Calculated properties

crystal; space group; experimental value; functional; rigidity modulus μ of the isotropic aggregate [GPa]; E_iso [GPa]; Poisson's ratio of a randomly oriented polycrystal; elastic stiffness coefficient c11 [GPa]; elastic stiffness coefficient c12 [GPa]; elastic stiffness coefficient c13 [GPa]
Cs₂W₃O₉(TeO₃); No. 173; -; revPBE+D3; 28.0; 70.5; 0.261; 139; 54.9; 25.4
rock-salt magnesium sulfide; -; -; optB86b-vdW; 55.5; 134; 0.210; 151; 40.5; 40.5
hcp Tm; P63/mmc; shear modulus 30.5 GPa (hexagonal), Young's modulus 74 GPa (hexagonal), Poisson's ratio 0.213 (hcp), C11 92.5 GPa (ultrasonic velocities at room temperature), C12 33.5 GPa (ultrasonic velocities at room temperature); rVV10; 30.9; 76.4; 0.236; 90.0; 29.5; 25.0
skutterudite PrRu₄P₁₂; -; -; HSE06+D3; 121; 302; 0.251; 359; 124; 124
rock-salt HfN; Fm-3m; shear modulus 202 GPa (cubic), Young's modulus 530 GPa (fcc), Poisson's ratio 0.25 (cubic), C11 679 GPa (rock salt), C12 119 GPa (295 K, neutron scattering); LAK; 160; 403; 0.259; 601; 119; 119
rock-salt titanium carbide; No. 225; shear modulus 182 GPa (cubic, polycrystal, 293 K, isotropic average from single-crystal data), Young's modulus 460 GPa (cubic), Poisson's ratio 0.19 (face centered cubic), C11 512 GPa (single crystal), C12 110 GPa (single crystal); optB88-vdW; 182; 441; 0.211; 521; 120; 120
bixbyite scandium oxide; -; shear modulus 90.5 GPa (on a polycrystal), Young's modulus 225 GPa (ceramic), Poisson's ratio 0.288 (polycrystal, 99.8% dense, ultrasonic pulse-echo); revPBE+D3; 80.0; 208; 0.299; 268; 124; 124
rhombohedral perovskite lanthanum aluminate; -; C11 337 GPa (Brillouin scattering and ultrasound), C12 151 GPa (Brillouin scattering and ultrasound), C13 93 GPa (Brillouin scattering and ultrasound); optB86b-vdW; 95.3; 245; 0.287; 328; 144; 99.8